Computed values

MEAM (force field) run on D024 TiPt3, under biaxial strain of -2% in the (0001) plane finished: volume = 15.0 Å3/atom; vs experimental value: unstrained TiPt3 (P-3m1): volume = 14.61 Å³/atom (diffraction)
DFT (PBEsol) run on orthorhombic InAl6P2As5 (Imm2, no. 44) (remark: doubtful) finished: electron effective mass = 0.35 m₀
r2SCAN meta-GGA run on hexagonal UPdSb (P63/mmc, no. 194) (remark: doubtful: this method may have relaxed the cell to another structure than the given one) finished: volume = 21.1 Å3/atom
r2SCAN meta-GGA run on CsIrF6 (R-3m), +1.5% uniaxial strain along [0001], other dimensions held finished: mean nearest-neighbour distance = 2.050 Å, shortest center-to-vertex distance in the Ir coordination polyhedron = 1.903 Å, longest Ir–X distance (X = first-shell neighbor) = 1.903 Å